Simulation summary

Task: estimate the DFT (PBE) result for YTaO4 (Cmmm) (remark: doubtful).
Answer: hole mass (harmonic mean over directions) 2.428 m_e

Task: estimate the DFT (PBE) result for rutile SnO$_2$ ((001) biaxial strain, ε = +1.5%).
Answer: lowest optical phonon at the zone centre (negative if imaginary) 111.6 cm⁻¹

Q: What does DFT (PBEsol) give for trigonal CSiO$_4$ (P$\bar{3}$m1)?
A: The density is 2.101 g/cm³, the mean distance to the nearest neighbour is 1.456 Å, the lattice constant a is 4.858 Å, the lattice constant c is 8.051 Å and the mean distance from the C site to its 4 nearest neighbours is 1.432 Å.

Task: estimate the rigid-ion Morse (force field) result for tetragonal Cu$_2$SrO$_2$ (I4$_1$/amd) ((001) biaxial strain, ε = +1%) (remark: doubtful: it relaxed to a cell whose proportions differ from the given one's by over 8%).
Answer: energy relative to the unstrained cell 0.785 meV/atom and mean in-plane stress, positive in tension 0.896 GPa

Q: What does HSE06@PBE give for a 2D slab of ordered InSe$_{0.5}$S$_{0.5}$ (ε = +4.8% along the shortest lattice translation, zero transverse strain)?
A: The calculated smallest direct gap is 1.895 eV.

Task: estimate the r²SCANh result for CsCl-type CsI (Pm-3m).
Answer: calculated band gap 5.15 eV
As measured, CsI (Pm-3m) has a band gap of 6.2 eV.

Q: What does DFT-LDA give for trigonal AgNa$_2$I$_3$ (P$\bar{3}$m1)?
A: The lowest optical phonon at the zone centre (negative if imaginary) is 44.97 cm⁻¹.

Q: What does DFT (PBE) give for rhombohedral AlScO$_3$ (R32) (remark: doubtful)?
A: The hole mass (harmonic mean over directions) is 1.799 m_e.